Simulation summary

| Compound | Space group | Functional | Remark | Formation energy [eV per atom] | observed |
|---|---|---|---|---|---|
| VO2(R) | - | LDA | - | -2.8 | formation enthalpy -713 kJ/mol (tetragonal) |
| Ba3Zn3As2TeO14 | P321 | MACE-MPA-0 (machine-learned potential) | - | -2.0 | - |
| Cu3TaTeSe3 | R3m | PBEsol | - | -0.4 | - |
| MgCo6Si5Ge | P-6m2 | PET-OMat-S (machine-learned potential) | - | -0.4 | - |
| In2Ga2TeS3 | R3m | MACE-MPA-0+D3(BJ) (machine-learned potential) | - | -0.5 | - |
| NbVN2 | P-6m2 | PET-OMat-S (machine-learned potential) | - | -1.0 | - |
| NiIn2 | I4/mcm | r2SCAN | doubtful: it includes the strain energy of another functional's geometry | -0.1 | - |
| NiCuAl3 | P3m1 | MACE-MPA-0 (machine-learned potential) | - | -0.4 | - |
| CoRuSi4 | Pmmn | LDA | doubtful: it includes the strain energy of another functional's geometry | -0.4 | - |
| HfWN2 | P-6m2 | PET-OMAD-S (machine-learned potential) | - | -0.9 | - |
| BN | Fmm2 | revPBE | doubtful: it includes the strain energy of another functional's geometry | -1.1 | BN (P63/mmc): formation enthalpy -1.3 eV/atom (298 K, NIST-JANAF thermochemical tables) |
| NaLi2N3C3O3 | Cm | r2SCAN | doubtful: it includes the strain energy of another functional's geometry | -1.1 | - |
| TiTaCAl | R3m | PBE | - | -0.6 | - |
| Sb4Se3Te3 | C2/m | LDA | doubtful: it includes the strain energy of another functional's geometry | -0.2 | - |
| Ag3BiSe3 | R3c | LAK | doubtful: it includes the strain energy of another functional's geometry | -0.2 | - |
| SnGeF4 | C2221 | r2SCAN+rVV10 | - | -2.3 | - |